Task: estimate the r²SCAN+rVV10 result for Ba4Pd2CuZn (space group P-6m2, No. 187).
Answer: electrons per atom (filled shells, Zn 3d) 10 and band centre from the Fermi level (filled shells, Zn 3d) -7.36 eV

Q: What does r2SCAN give for Nb5Mo3 (space group P4/mmm, No. 123)?
A: The resistivity times mean free path along worst axis is 9.78 ×10⁻¹⁶ Ω m².

Q: What does r²SCAN+rVV10 give for RbNiPaTe4 (space group P21/m, No. 11)?
A: The volume is 30.9 Å³ per atom.

Task: estimate the r2SCAN result for DyLuCu2O2Se2 (space group P4mm, No. 99).
Answer: electron mass (in the ab plane) 0.22 m_e and electron mass (along c) 0.38 m_e

Q: What does r2SCAN give for NbFeRuAl (space group F-43m)?
A: The mean Bader charge (Nb) is 1.20 e, the mean Bader charge (Fe) is -0.85 e, the mean Bader charge (Ru) is -2.10 e and the mean Bader charge (Al) is 1.75 e.

Q: What does r2SCAN give for Sr2Ag5In5 (space group Pmmm, No. 47)?
A: The width of hyperbolic range is 0.00 eV and the mean interband ε2 from 800 to 2500 nm is 28.

Q: What does r²SCAN+rVV10 give for Hg2InBr (space group Cmcm, No. 63)?
A: The states at the Fermi level per eV per atom of its element (Hg 5d) is 0.002, the states at the Fermi level per eV per atom of its element (In 5s) is 0.011, the states at the Fermi level per eV per atom of its element (In 5p) is 0.074 and the states at the Fermi level per eV per atom of its element (Br 4p) is 0.018.

Task: estimate the r²SCAN+rVV10 result for Na3YbBr6 (space group C2).
Answer: mean Bader charge (Na) 0.87 e, mean Bader charge (Yb) 1.95 e and mean Bader charge (Br) -0.76 e

Task: estimate the r²SCAN+rVV10 result for C12H8Cu3N14O6 (space group P-1, No. 2).
Answer: net moment 0.07 μB per atom

Task: estimate the r²SCAN+rVV10 result for C6H4N2O4 (space group P21/c, No. 14).
Answer: mean electron mass 3.00 electron masses

Task: estimate the r2SCAN result for K2Ti(O2)F4·H2O (space group P21/c, No. 14).
Answer: energy above hull 66 meV/atom, cohesive energy 4.38 eV/atom and density 2.68 g/cm³

Q: What does r2SCAN give for TiPd3Sn (space group Cmcm, No. 63)?
A: The volume is 16.1 Å³ per atom.

Task: estimate the r2SCAN result for La3Pd4Si2 (space group C2/m, No. 12).
Answer: states at the Fermi level 0.76 per eV per atom

Task: estimate the r2SCAN result for Pt6AlGe (space group I-42m).
Answer: volume 15.0 Å³ per atom

Task: estimate the r2SCAN result for Li3Rh2Zn (space group Fddd, No. 70).
Answer: wavelength (dip in reflectance) 690 nm and reflectance (dip in reflectance) 55 %

In the lab, C9H6N2O5 (P-1) shows a volume of 10.42 Å³/atom (293 K, diffraction).
Task: estimate the r²SCAN+rVV10 result for C9H6N2O5 (space group P-1, No. 2).
Answer: volume 9.7 Å³ per atom

Q: What does r²SCAN+U give for NaTl2NpBr6 (space group P21/c, No. 14)?
A: The net moment is 0.40 μB per atom.

Task: estimate the HSE06 result for Ag3Bi3ZrS8 (space group R-3m, No. 166).
Answer: calculated band gap 1.42 eV

Q: What does r2SCAN give for WRu2Ir (space group Cmcm, No. 63)?
A: The volume is 14.2 Å³ per atom.

Task: estimate the r2SCAN result for In8Sn2Bi (space group C2/m).
Answer: volume 27.9 Å³ per atom

Q: What does r2SCAN give for Rb3LiZn2F9 (space group P-3m1, No. 164)?
A: The calculated whole band gap of the insulating spin is 6.59 eV.

Q: What does r²SCAN+rVV10 give for C6H5BrN2 (space group P21/c, No. 14)?
A: The energy of formation is 0.00 eV per atom.

Q: What does r²SCAN+rVV10 shifted to the HSE06 gap give for SrTbCuTe3 (space group Cmcm, No. 63) (remark: 4f levels left out)?
A: The calculated onset above band gap is 0.63 eV, the onset of direct absorption at 10 per μm is 2.85 eV, the direct absorption at 589 nm is 2.6 per μm and the efficiency of an ideal solar cell 0.5 μm thick by direct absorption is 17.7 %.

Task: estimate the r²SCAN+rVV10 result for Cs2La2ZrSe6 (space group C2/m).
Answer: mean electron mass 0.87 electron masses